Simulation summary

Within optB88-vdW, BiSbS$_{3}$ (C2) (+3% biaxial strain in the (001) plane, other dimensions held) is found to have an electron band mass of 0.37 mₑ. h-MgO was studied in PBE, where its lowest zone-center optical phonon frequency (negative if imaginary) equals 287.5 cm⁻¹, its relative permittivity ε$_{r}$ (electronic contribution, averaged over directions) equals 2.977, its orientationally averaged refractive index in the long-wavelength limit equals 1.725 and its birefringence (n$_{e}$ − n$_{o}$) equals 0.006. Experiment gives MgO (Fm-3m) an electronic permittivity of 3 (from n squared) and a refractive index of 1.74 (at 589 nm). Within PBE, BaCaSn2O6 (P4/mmm) (on the lattice of SrCaSn2O6) is found to have a mean nearest-neighbour distance of 2.198 angstrom and an average Ba-site bond length (12 nearest neighbors) of 2.935 angstrom. A sheet of GeBiSbTe4 (-1% biaxial strain in its plane) was studied in PBE (remark: doubtful), where its E$_{vac}$ − E$_{CBM}$ equals 4.17 eV. AlSb was studied in PBE0@PBE, where its theoretical band gap equals 2.37 eV. In the lab, it shows a band gap of 1.6 eV (zincblende, 0 K). ordered Cd$_{0.5}$Hg$_{0.5}$S$_{0.5}$Te$_{0.5}$ (P4/mmm) (at 4.5 GPa) was studied in r2SCAN, where its DOS within ~0.2 eV of E$_{F}$ equals 0.210 states/eV per atom and its average v$_{F}$ equals 8.383 10⁵ m/s. Within PBE, Zr3HfO8 (Amm2) (-2% uniaxial strain along [100]) is found to have an electron band mass of 0.87 mₑ. 2H-SiC (+1.2% biaxial strain in the (10-10) plane) was studied in MEAM (force field), where its mean atomic volume equals 10.5 Å³/atom. When unstrained SiC (P63mc) is measured, the volume is 10.34 Å³/atom (diffraction). Within PBE, cubic Ag2O (Pn-3m) (+2.4% shear strain between [001] and [110]) is found to have an E$_{strain}$ of 0.041 meV atom⁻¹ and a τ of -0.002 GPa. Within TASK, ZrGeO$_{4}$ (P4/nbm) (remark: doubtful) is found to have a hole eff. mass (directional harmonic avg.) of 2.014 mₑ. Within PBEsol, In2GaAlSbAs3 (Cm) is found to have a mean atomic volume of 26.9 Å³/atom. HfTa$_{2}$C$_{3}$ (Immm) was studied in PET-OMAD-S (machine-learned potential), where its E$_{form}$ equals -0.84 eV atom⁻¹. GeSi$_{2}$O$_{6}$ (C222) (-0.5% uniaxial strain along [001]) was studied in LDA, where its electron band mass equals 0.54 mₑ. hcp Ag (+1.5% biaxial strain in the (11-20) plane) was studied in r²SCAN+D3(BJ), where its DOS within ~0.2 eV of E$_{F}$ equals 0.275 states/eV per atom and its average v$_{F}$ equals 13.98 10⁵ m/s. Within HSE06@PBE, PbSbS$_{2}$Br (C2/m) (+1% uniaxial strain along [100]) is found to have a theoretical minimum direct band gap of 2.051 eV. Ru3Ti (Immm) was studied in PET-MAD-S 1.6 (machine-learned potential), where its mean atomic volume equals 14.1 Å³/atom. W$_{2}$Ag (Fmmm) (-0.75% uniaxial strain along [100]) was studied in PBE, where its DOS within ~0.2 eV of E$_{F}$ equals 0.727 states/eV per atom, its average v$_{F}$ equals 4.914 10⁵ m/s, its E$_{strain}$ equals 0.627 meV atom⁻¹ and its uniaxial stress (tension positive) equals -1.343 GPa. Hg$_{2}$O (Pn$\bar{3}$m) was studied in PBE+U, where its mean atomic volume equals 24.4 Å³/atom. La$_{2}$YAl$_{3}$O$_{9}$ (P$\bar{3}$m1) was studied in r2SCAN, where its a-axis lattice constant equals 5.310 angstrom, its unit-cell edge length c equals 6.496 angstrom, its mass density equals 6.193 g/cc, its mean nearest-neighbour distance equals 2.026 angstrom, its shortest O nearest-neighbour distance equals 1.874 angstrom and its longest O–neighbour distance in the first coordination sphere equals 1.880 angstrom. Within PBE+D3(BJ), SnPtS$_{4}$ (P2/m) (at 1 GPa) is found to have a longest Sn–neighbour distance in the first coordination sphere of 2.576 angstrom and a volume change of -2.872 %. Mo2Cu (P-3m1) was studied in PBE (remark: doubtful: it includes the strain energy of another functional's geometry), where its E$_{form}$ equals 0.38 eV atom⁻¹. Within rev-vdW-DF2, CuBiOCl$_{2}$ (Cmcm) is found to have a mean atomic volume of 18.9 Å³/atom. rock-salt BaS (Fm-3m) was studied in GW (G₀W₀@PBE), where its theoretical minimum direct band gap equals 3.703 eV. Measurements on BaS (Fm-3m) find a smallest direct gap of 3.94 eV (NaCl structure, 2 K, at X). Within PET-OMat-S+D3(BJ) (machine-learned potential), In$_{2}$SbI (P6$_{3}$mc) (+2% biaxial strain in the (0001) plane, other dimensions held) is found to have an E$_{strain}$ of 4.622 meV atom⁻¹ and a mean biaxial stress (tension positive) of 0.893 GPa. Within SevenNet-0 (machine-learned potential), LaBiSc2O6 (P-3m1) (remark: without LO-TO splitting) is found to have an ω$_{max}$(Γ) of 680 cm⁻¹. LaVZn2 (P4/mmm) (on the lattice of LaMnZn2) was studied in WC, where its theoretical band gap equals 0.00 eV. Within PET-OMAD-S (machine-learned potential), ordered W$_{0.5}$Mo$_{0.5}$ (C2/m) (+0.5% uniaxial strain along [010]) is found to have a mean atomic volume of 15.6 Å³/atom. Sr2SeSO2 (R3m) was studied in r2SCAN, where its theoretical minimum direct band gap equals 0.888 eV. Within WC, Si$_{3}$C$_{5}$ (P$\bar{4}$3m) (-0.75% biaxial strain in the (001) plane) is found to have a lowest zone-center optical phonon frequency (negative if imaginary) of 376.6 cm⁻¹. Tl$_{2}$N$_{2}$O$_{3}$S$_{3}$ (Pm) was studied in PBEsol, where its hole eff. mass (directional harmonic avg.) equals 1.016 mₑ. ZnSiN$_{2}$ (R3m) (-2.4% biaxial strain in the (0001) plane) was studied in GW (G₀W₀@PBE), where its theoretical band gap equals 2.08 eV. Within PBE, Li$_{8}$GeO$_{6}$ (R$\bar{3}$) (+1.6% biaxial strain in the (0001) plane) is found to have an electron band mass of 0.65 mₑ.